First-principles data

Formula	Space group	Case	Theory	Remark	Result	experiment
wurtzite-derived ZnTiN₂	-	-	HSE06 hybrid DFT	-	unit cell dimension a 5.658 Å; lattice constant b 6.536 Å; unit cell dimension c 5.186 Å; density 4.893 g/cm3; average distance from each atom to its closest neighbor 1.944 Å; shortest interatomic distance d_min 1.906 Å	-
tetragonal Ag3 Mg2 Sc2 Zn1	P4̄m2	substitutional Cd impurity at the Mg site (Cd_Mg), 12.5% Cd doping	r2SCAN+D3(BJ)	-	density of states within about 0.4 eV of the Fermi energy 0.530 states/eV per atom	-
hexagonal Bi3 Cu1 Ge1 Se7	P6₃	-	MS-B86bl	doubtful: it includes the strain energy of another functional's geometry	E_form -0.2 eV atom⁻¹	-
tetragonal Ag1 In4(110) surface	I4/mmm	film thickness 9.3 Å	SCAN+rVV10	-	electron work function 4.1 eV	-
monoclinic Ag2 W5(110) surface	C2/m	film thickness 4.4 Å	HSE06 hybrid DFT	doubtful: it includes the strain energy of another functional's geometry	surface formation energy 2.9 J m⁻²	-
tetragonal Mg6 O8 V1 Zn1	P4/mmm	substitutional Cl impurity at the O site (Cl_O) (next to 2 Mg, 2 V and 2 Zn), 6.25% Cl doping	HSE06 hybrid DFT	doubtful: the moment doesn't fit the electron count, so bands are partly filled on this k-mesh	calculated largest energy gap near the Fermi level 1.296 eV; calculated E_gap (HOMO-LUMO) 0.000 eV; total magnetic moment per cell 6.5 μB; largest single-site spin moment (m_max) 2.306 μB	-
monoclinic Co1 Ir3 Nb4	Pm	-	DFT (PBEsol)	doubtful: the cell and its end members may not have kept one structure	ΔE_mix vs. Pnma NbCo and Pnma NbIr 18.38 meV per atom	-
Y6CuSe3S2	C2/m	P substituting for S, 1 in 8	PET-OMAD-S (machine-learned potential)	-	substitution energy 0.9 eV	-
tetragonal Be1 O1	P4₂/mnm	substitutional Se impurity at the O site (Se_O), site fraction 1/16	LC-ωPBE	-	calculated largest energy gap near the Fermi level 12.11 eV; calculated E_gap (HOMO-LUMO) 12.11 eV	undoped Be1 O1 (wurtzite, P63mc): band gap = 10.6 eV
tetragonal Bi1 Zr8(001) surface	I4/mmm	film thickness 4.2 Å	SevenNet-l3i5 (machine-learned potential)	-	surface formation energy 1.0 J m⁻²	-
La2 P1 Pd6	-	(0001) surface slab, thickness t ≈ 11 Å (ordered-cell indices), Ni substitution at the outermost Pd sites	HSE06 hybrid DFT	-	calculated energy band gap 0.0 eV	-
orthorhombic Ga1 Ir1 Y1	Pnma	-	HLE17	-	density of states within about 0.4 eV of the Fermi energy 0.600 states/eV per atom	-
α-AgGaO2	R-3m	Hf substituting for Ga, 1 in 7	DFT (PBEsol)	-	calculated largest energy gap near the Fermi level 0.695 eV; calculated E_gap (HOMO-LUMO) 0.000 eV	undoped AgGaO2 (R-3m): optical gap = 2.38 eV (optical onset)
In2Ga3Sb5	I-4m2	(100) surface, 8.9 Å film	SOGGA	-	electron affinity (EA) 4.0 eV	-
Ti8Ir2AgAu	I4/mmm	-	MS2	-	calculated energy band gap 0.0 eV	-
tetragonal Pd1 Ru1 Zr4	P4/mmm	neutral Zr vacancy (V_Zr) (13-fold site), 24 atoms/cell	MS2	-	density of states within about 0.4 eV of the Fermi energy 0.986 states/eV per atom	-
orthorhombic Mo1 Nb2 Te16 V4 W1	Amm2	-	PBEsol+DMFT	-	largest long-lived d-shell local moment in the paramagnetic state 0.913 μB; instantaneous d-shell moment (maximum over sites) 2.072 μB; effective mass enhancement 1.770	-
orthorhombic Co2 Ge1	Pnma	-	r2SCAN meta-GGA	-	density of states within about 0.4 eV of the Fermi energy 0.767 states/eV per atom; spin polarization P close to the Fermi level -44.20 %; largest single-site spin moment (m_max) 1.199 μB	-
cubic Au1 In1 Sn1(110) surface	F4̄3m	film thickness 11.7 Å	SCAN+rVV10	-	density of states within about 0.2 eV of the Fermi energy 0.412 states/eV per atom	-
SrAl2O4	C2	-	rigid-ion Morse (force field)	-	volume 13 Å³ per atom	SrAl2O4 (P21): volume = 13.71 Å³/atom (diffraction)
Bi2Te3-type In₂Te₃	R3̄m	substitutional P impurity at the In site (P_In), site fraction 1/14	r2SCAN+rVV10	-	density of states within about 0.4 eV of the Fermi energy 0.135 states/eV per atom	-
cubic Nb(111) surface	Fd3̄m	film thickness 11.0 Å	vdW-DF2	-	electron work function 4.5 eV	Nb (bcc, Im-3m): work function = 4.36 eV (single crystal, (111) face)
hexagonal Mn	P6/mmm	-	WC	-	calculated energy band gap 0.0 eV	Mn (phase not stated): band gap = 0 eV (a metal, no gap)
hexagonal C2 Cr1 Ti1	P6₃/mmc	neutral Cr vacancy (V_Cr), 32-atom cell, μi = μi(pure element)	DFT (PBEsol)	-	formation enthalpy 5.0 eV	-